First-principles data

| compound | symmetry | method | remark | ΔE_f [eV per atom] | expt. |
|---|---|---|---|---|---|
| FeCr₂Ge₂O₈ | P2₁/c, #14 | PBE+U | - | -2.1 | - |
| LaRu₃SiSb | P6̄m2, #187 | PET-OMAD-S (machine-learned potential) | - | -0.4 | - |
| TaMoN | P4/nmm, #129 | LDA | doubtful: it includes the strain energy of another functional's geometry | -1.1 | - |
| Sn2HfTiO6 | I4mm | PBE | doubtful: it includes the strain energy of another functional's geometry | -2.4 | - |
| BiAlSe₃ | R3̄c, #167 | PBEsol | - | -0.4 | - |
| IrRhCo₂ | Cm, #8 | optB88-vdW | doubtful: it includes the strain energy of another functional's geometry | 0.1 | - |
| Ba₃HfTi₂O₉ | P4mm, #99 | PBEsol | doubtful: it includes the strain energy of another functional's geometry | -3.3 | - |
| Li₂GeMoO₆ | R3̄, #148 | optB88-vdW | - | -2.1 | - |
| MoAs | P63/mmc | PET-OMat-S (machine-learned potential) | - | -0.2 | - |
| InAlNSb | R3m, #160 | SevenNet-0 (machine-learned potential) | - | 0.0 | - |
| HfNb₃CN₃ | Amm2, #38 | PBEsol | - | -1.3 | - |
| ideal beta-cristobalite GeO₂ | Fd3̄m, #227 | r²SCAN | - | -1.7 | GeO2 (phase not stated): formation enthalpy = -580 kJ/mol (298 K) |
| CsGeFI₂ | Pm, #6 | PET-MAD-S 1.6 (machine-learned potential) | - | -1.6 | - |
| RhGe | F4̄3m, #216 | PBEsol | doubtful: it includes the strain energy of another functional's geometry | 0.1 | RhGe (Pnma): formation enthalpy = -110 kJ/mol (by direct synthesis calorimetry) |
| BaSrZrTiO₆ | Pmmm, #47 | MACE-MPA-0 (machine-learned potential) | - | -3.3 | - |
| TiSiO4 | P2 | LAK | doubtful: it includes the strain energy of another functional's geometry | -3.1 | - |
| NbSi₃C₂Ge₂ | P3m1, #156 | PBE | doubtful: it includes the strain energy of another functional's geometry | 0.1 | - |
| Sn₂NF₄I | Pmmm, #47 | LDA | - | -1.0 | - |
| AlGaNAs | Pc | PBE+D3 | doubtful: it includes the strain energy of another functional's geometry | -0.4 | - |
| V5Si2C | I4/mcm | PBE | - | -0.4 | - |
| Ge3HfO8 | C2/m | PBEsol | - | -2.2 | - |
| Sn2BiTaO6 | Pmm2 | PBE | - | -1.7 | - |
| Sr₂TaSnO₆ | C2/m, #12 | RPBE | doubtful: it includes the strain energy of another functional's geometry | -2.3 | - |
| ordered Sn₁.₅Ge₁.₅Pb₂ | Imm2, #44 | PBE | - | 0.2 | - |
| PdNi | R3̄m, #166 | MACE-MPA-0 (machine-learned potential) | - | 0.1 | - |
| Li₃CuCr₂F₁₂ | P3̄, #147 | PBE+U | - | -2.8 | - |
| PbCd₃Se₂Te₂ | Cm, #8 | PW91 | doubtful: it includes the strain energy of another functional's geometry | -0.4 | - |
| ordered InAs₀.₂₅Sb₀.₇₅ | P3m1, #156 | PBE | doubtful: it includes the strain energy of another functional's geometry | -0.1 | - |
| PbAl₂ZrO₆ | R32, #155 | r²SCAN | doubtful: it includes the strain energy of another functional's geometry | -2.9 | - |
| Pb₂ScNbO₆ | P4/mmm, #123 | SevenNet-l3i5 (machine-learned potential) | - | -2.2 | - |
| ZrMoN2 | P-3m1 | PBE | doubtful: it includes the strain energy of another functional's geometry | -0.8 | - |
| ordered GaSe₀.₂₅S₀.₇₅ | Pm, #6 | PET-MAD-S 1.6 (machine-learned potential) | doubtful: it relaxed to a cell whose proportions differ from the given one's by over 8% | -0.7 | - |